Simulation summary

At the r²SCAN+D3(BJ) level, an isolated sheet of As1 Ge1 Se1 (Pnna) (1 layer) shows an EA of 3.7 eV. According to HSE03, a (11-20) slab of CdS (cadmium sulphide) (about 8 Å thick, with Te for the outermost S) has an EA of 3.5 eV. According to GGA-PBE, the (100) C5 Pb2 Si3 surface (C2) (3.7 Å film) has an EA of 3.7 eV. At the GGA-PBE level, the (110) surface of HfSiO4 (hafnium silicate) (I41/amd) (7.0 Å film) shows an EA of 3.6 eV. According to GGA-PBEsol, the (001) In1 O3 Sc1 surface (C2/m) (19.7 Å film) has an EA of 3.7 eV. At the GGA-PBEsol level, a (001) slab of CsI (cesium iodide) (about 8 Å thick, with Rb for the outermost Cs) shows an EA of 1.8 eV. At the GGA-PBEsol level, the (11-20) surface of Ca2NCl (calcium nitride chloride) (R-3m) (9.0 Å film) shows an EA of 1.8 eV. According to PBE+D2, a (110) film of InAs (about 13 Å thick, with P for the outermost As) has an EA of 4.5 eV. At the SCAN level, the (010) surface of YF3 (yttrium fluoride) (Pnma) (10.4 Å film) shows an EA of 1.7 eV. According to PBE+D3(BJ), an isolated sheet of Cd1 Mo1 O6 Te1 (P-421m) (1 layer) has an EA of 4.8 eV. At the GGA-PBEsol level, the (11-20) ordered CdS0.5Se0.5 surface (R3m) (6.3 Å film) shows an EA of 4.1 eV. According to RPBE+D3, an isolated sheet of Bi1 Sb1 Te3 (R3m) (3 layers) (remark: doubtful) has an EA of 4.0 eV. According to vdW-DF2, the (001) surface of scheelite-type LuVO4 (I41/a) (8.2 Å film) has an EA of 5.1 eV. At the GGA-PBEsol level, the (010) surface of InGa2P3 (Imm2) (5.9 Å film) shows an EA of 5.2 eV. According to r²SCAN, an isolated sheet of Pt3 S1 Se5 (P31m) (3 layers) (remark: doubtful) has an EA of 5.1 eV. When MoTe2 (P63/mmc) is measured, the electron affinity is 4.14 eV (film, 5.6 nm, UPS valence edge combined with the Tauc gap). According to rev-vdW-DF2, an isolated sheet of α-molybdenum ditelluride (2 layers) has an EA of 4.1 eV. According to GGA-PBEsol, an isolated sheet of S2 Sc6 Se3 Te4 (remark: doubtful) has an EA of 4.8 eV. At the DFT-LDA level, an isolated sheet of 1T-SnSSe (2 layers) (remark: doubtful) shows an EA of 5.8 eV. According to r²SCAN, the (11-20) K1 S2 Y1 surface (R-3m) (8.1 Å film) has an EA of 2.0 eV. According to r²SCAN+rVV10, an isolated sheet of I1 P1 Zr1 (P3m1) (1 layer) (remark: doubtful) has an EA of 4.8 eV. According to optB88-vdW, an isolated sheet of Bi3 Sb1 Se1 Te5 (Cm) (2 layers) (remark: doubtful) has an EA of 4.4 eV. According to RPBE+D3, the (100) Au4 F3 N3 surface (C2) (9.0 Å film) has an EA of 5.1 eV. At the r²SCAN level, the (100) Hf2 N2 O1 surface (C2/m) (17.8 Å film) shows an EA of 2.6 eV. According to GGA-PBE, the (110) surface of ZrSnS4 (Imma) (7.6 Å film) has an EA of 5.1 eV. According to revPBE, the (100) Cs2 Li1 S4 V1 surface (Fddd) (4.4 Å film) has an EA of 3.6 eV. At the HSE level, an isolated sheet of TiCl3 (titanium trichloride) shows an EA of 4.4 eV. According to GGA-PBE, the (11-20) surface of SnGe3 (P3m1) (8.4 Å film, hydrogen-capped) has an EA of 3.7 eV. According to HSEsol, an isolated sheet of Br1 Cd1 Cl5 Ge1 (remark: doubtful) has an EA of 4.7 eV. At the GGA-PBEsol level, an isolated sheet of CdCl2-type nickel(II) iodide (3 layers) (remark: not the ground state) shows an EA of 5.1 eV. Experiment gives InN (P63mc) an electron affinity of 5.8 eV. According to GGA-PBE, the (110) cubic indium nitride surface (7.1 Å film) has an EA of 4.7 eV. According to HSE06@PBE, the (100) orthorhombic zinc chloride surface (9.6 Å film) has an EA of 3.4 eV. At the r²SCAN level, the (100) ordered SnS0.5Se0.5 surface (Pmn21) (8.2 Å film) shows an EA of 4.1 eV.